- Bi1 La3 Lu1 Sb3 (Amm2), +0.75% biaxial strain in the (001) plane: PET-OMAD-S (machine-learned potential) (remark: doubtful: it relaxed to a cell whose proportions differ from the given one's by over 8%) volume 33 Å^3/atom
- GeC (germanium carbide) (P-4m2): SCAN+rVV10 volume 12 Å^3/atom
- Os5 Si1 Sn2 (I4/mmm): PBEsol volume 15 Å^3/atom
- La1 O6 Sc1 W1 (P312): GAM volume 14 Å^3/atom
- Li3PuO4 (I4/mmm): PBEsol volume 10 Å^3/atom
- Hg4 S1 Te6 Zn3 (R3m): PBEsol volume 30 Å^3/atom
- Ti3Co5Al4 (Pmm2), +3% biaxial strain in the (010) plane: PET-OMat-S (machine-learned potential) volume 14 Å^3/atom
- In5 Te6 (C2/m): PBEsol volume 30 Å^3/atom
- Cu3 Pt1 (Pmm2): r2SCAN volume 13 Å^3/atom
- Hf1 Pd5 (Cmmm): r2SCAN volume 16 Å^3/atom
- Al4 B1 N4 P1 (R3m), at 1 GPa: PET-OMAD-S (machine-learned potential) volume 11 Å^3/atom
- AgMnAuAsTe4 (I-4): PET-OMat-S (machine-learned potential) volume 32 Å^3/atom
- Co3 Ru5 (Im-3m): AM05 volume 12 Å^3/atom
- C6 Cl2 N4 S2 (P2_1/c): r2SCAN+D3(BJ)-ATM volume 15 Å^3/atom; vs measured: volume = 15.53 Å³/atom (293 K, diffraction)
- Hg4 Mg2 Se1 Te5 (Cm): r2SCAN volume 34 Å^3/atom
- t-zirconia: PBEsol volume 11 Å^3/atom; vs measured: volume = 11.16 Å³/atom (diffraction)
- wurtz-kesterite Ag2ZnSiS4, +1.5% uniaxial strain along [001]: MACE-MPA-0 (machine-learned potential) volume 22 Å^3/atom
- tetragonal TiIr, -1.6% uniaxial strain along [110]: LDA volume 14 Å^3/atom; vs measured: unstrained TiIr (P4/mmm): volume = 14.74 Å³/atom (diffraction)
- Ag1 Si1 U1 (P6_3/mmc): SCAN+rVV10 volume 18 Å^3/atom
- Ag1 Co2 Ga1 Te4 (I-42m): N12 (remark: not the ground state; doubtful) volume 26 Å^3/atom
- Au1 Cl6 Cu1 K2 (I4/mmm): PBEsol volume 25 Å^3/atom
- Ag3 Cu2 Pd2 (Cm), +1% biaxial strain in the (010) plane: r2SCAN volume 15 Å^3/atom
- Ag1 Co7 Ta4 (R-3m), -1% uniaxial strain along [1-100]: MACE-MPA-0 (machine-learned potential) volume 13 Å^3/atom
- Cr3 N4 Ta4 W1 (Amm2): HSE06 volume 11 Å^3/atom
- Au2 Yb1 (Fd-3m): PBEsol volume 20 Å^3/atom; vs measured: Au2 Yb1 (I4/mmm): volume = 19.53 Å³/atom (diffraction)
- Cu2Al4AsPSe4 (C222): r2SCAN volume 22 Å^3/atom
- F1 Sc1 Se1 (P6_3mc): PET-MAD-S 1.6 (machine-learned potential) volume 18 Å^3/atom
- S1 W2 (C2/m): PET-OMat-S (machine-learned potential) volume 17 Å^3/atom
- Li1 Se3 Th1 Tl1 (Cmcm): MACE-MPA-0 (machine-learned potential) volume 29 Å^3/atom
- Na2CN2 (disodium cyanamide) (C2/m), -1% biaxial strain in the (001) plane: r2SCAN volume 13 Å^3/atom
- C26H10F2N4S2 (P-1), at 4 GPa: HSE06+D3 volume 10 Å^3/atom; vs measured: C26H10F2N4S2 (P-1) at ambient pressure: volume = 11.63 Å³/atom (298 K, diffraction)
- Cd4 Hg2 S2 Se1 Te3 (Cm): Stillinger-Weber (force field) volume 30 Å^3/atom